Computed values

| crystal | symmetry | case | theory | volume per atom [Å^3/atom] | lab value |
|---|---|---|---|---|---|
| RbCO3 | R-3c | -2.4% biaxial strain parallel to (11-20) | PET-OMat-S (machine-learned potential) | 20.8 | unstrained RbCO3 (P21/c): volume = 15.37 Å³/atom (diffraction) |